First-principles data

TiIrGe (space group Pnma) was studied in r²SCAN, where its volume equals 15.2 Å³/atom. Within r²SCAN+rVV10, PbVO₃Cl (space group P2₁/c) (NM calculation) is found to have a volume of 15.4 Å³/atom. Within r²SCAN, Ti6Ge5 (space group Ibam) is found to have a volume of 15.9 Å³/atom. When Ti6Ge5 (Ibam) is measured, the volume is 16.00 Å³/atom (diffraction). NaNi3O6 (space group C2/m) was studied in r²SCAN, where its volume equals 11.5 Å³/atom.